EuMg5 (C2/m) by DFT-HSE06 → formation energy per atom 0.01 eV/atom
Nb3MoC4 (I4/mmm) by DFT-HSE06 → calculated band-gap energy 0.00 eV
AgCuHgGeS4 (I-4), -1% uniaxial strain along [100] by PET-MAD-S 1.6 (machine-learned potential) → atomic volume 21.4 A^3/atom
AgBiOSe (P4/nmm) by DFT-HSE06 → calculated band-gap energy 1.08 eV; vs experiment: band gap = 0.96 eV (powder, optical characterization)
Mn4Rh4CuIr3Si4 (P-43m) by DFT-r2SCAN → total magnetic moment per atom 1.18 μB per atom
HfCoC2 (P4/nmm) by DFT-PBEsol → density of states within about 0.2 eV of the Fermi energy 0.445 states/eV per atom
HP-clinoenstatite MgSiO3, +2% biaxial strain in the (100) plane, other dimensions held by DFT-PBEsol (remark: doubtful) → hole effective mass (harmonic mean over directions) 2.680 mₑ
TaFe6Cd (P4/mmm) by DFT-PBEsol → total magnetic moment per atom 1.55 μB per atom
InNbO4 (P2/c), +0.5% uniaxial strain along [010] by GW (G0W0@HSE06) → absorption edge at α = 10 μm⁻¹ 5.610 eV, optical reflectivity at a wavelength of 589 nm 12.81 %, index of refraction at 589 nm 2.115, extinction coefficient k at 589 nm 0.000, index of refraction at 193 nm 3.127, extinction coefficient k at 193 nm 1.160
Rh6PdCu (C2/m), C2/m order with 83% unlike pairs by DFT-r2SCAN → atomic volume 13.6 A^3/atom
Y3ZnGa2 (I4/mmm), -3% biaxial strain in the (001) plane by vdW-DF-cx → calculated band-gap energy 0.00 eV
HfNbAg (I4mm) by DFT-PBEsol → bulk modulus B0 137 GPa
NiAs-type ZrTe (P63/mmc) by PET-OMAD-S (machine-learned potential) → Voigt–Reuss–Hill shear modulus 63.21 GPa, Hill-averaged Young's modulus 155.9 GPa, structural energy difference relative to the P-6m2 form 67.32 meV per atom, Poisson's ratio (Voigt–Reuss–Hill average) 0.233, aggregate compressional wave velocity VP 4.822 km s⁻¹, transverse sound velocity vt of the polycrystalline aggregate 2.845 km s⁻¹
Mn3Fe3Pt2Ni2 (P4mm), at 1.5 GPa by HSE03 → calculated band-gap energy 0.00 eV
Ga4SbAs3 (P63mc) by GFN1-xTB (tight binding) → bulk modulus B0 57 GPa
GaAl7P2As6 (Pm), -2% biaxial strain in the (100) plane by TASK → calculated band-gap energy 2.13 eV
Pt6Se (R-3m) by SevenNet-0 (machine-learned potential) → lowest optical-branch frequency at the BZ center (negative for an imaginary mode) -114.0 cm-1
LiAlO2 (Aem2) by HSE06+BSE → refractive index at 589 nm including excitonic effects 1.758; vs experiment: LiAlO2 (phase not stated): refractive index = 1.6038 (at 589 nm, least principal value)
Lu6TeSSe (Cm) by DFT-r2SCAN → density of states within about 0.2 eV of the Fermi energy 0.649 states/eV per atom
Ni3AgCuGa3 (Pmm2) by DFT-PBEsol → atomic volume 12.8 A^3/atom
NiCuPt (Imma), at 4.5 GPa by HSE03 → calculated band-gap energy 0.00 eV
C15H30InN3O3S3 (P-1) by r2SCAN+D3(BJ) → lattice parameter a 9.510 Å, unit-cell edge length b 9.587 Å, length of lattice vector c 13.43 Å, D_calc 1.577 g/cc, average nearest-neighbour interatomic distance 1.180 Å, shortest center-to-vertex distance in the O coordination polyhedron 1.265 Å; vs experiment: a = 9.588, b = 9.74, c = 13.79 Å (single crystal, 203 K, single-crystal X-ray diffraction, on the paper's own axes)
TiV2CrC4 (R3m) by SevenNet-l3i5 (machine-learned potential) → formation energy per atom -0.46 eV/atom
InGa4P4Sb (Imm2), +2% biaxial strain in the (001) plane by DFT-PBEsol → elastic strain energy 5.912 meV per atom, mean in-plane stress (negative in compression) 2.131 GPa
CdHgS2 (Pna21), +1.5% biaxial strain in the (001) plane by DFT-HSE06 → calculated lowest direct bandgap 1.286 eV, hole effective mass (harmonic mean over directions) 0.291 mₑ, elastic strain energy 3.520 meV per atom, mean in-plane stress (negative in compression) 1.451 GPa
CaPd3Si2 (P6/mmm) by SevenNet-l3i5 (machine-learned potential) → elastic constant C44 47.97 GPa, Poisson's ratio (Voigt–Reuss–Hill average) 0.332, aggregate compressional wave velocity VP 5.278 km s⁻¹, transverse sound velocity vt of the polycrystalline aggregate 2.647 km s⁻¹, θD^el 341.7 K
C2HgN2S2 (Cmce) by evGW0@r2SCAN → calculated band-gap energy 3.44 eV
Fe7Si2O12 (C2/c) by DFT-r2SCAN → lattice parameter a 8.261 Å, unit-cell edge length b 8.259 Å, length of lattice vector c 13.00 Å, D_calc 4.998 g/cc, average nearest-neighbour interatomic distance 1.817 Å, angle β between the conventional lattice vectors a and c 106.8 deg
ScP (P63/mmc), started as NiAs type by DFT-PBEsol → formation energy per atom -1.44 eV/atom; vs experiment: ScP (Fm-3m): formation enthalpy = -343 kJ/mol (298 K, Knudsen effusion at 1767-2209 K)
tetragonal SrSnO3 (I4/mcm), -3.6% uniaxial strain along [110], other dimensions held by DFT-PBEsol → electron effective mass 0.31 mₑ
Ta5Ni (P4/mmm) by EAM (force field) → atomic volume 16.7 A^3/atom
WTi2IrO8 (Cmm2), at 15 GPa by DFT-r2SCAN → calculated band-gap energy 0.00 eV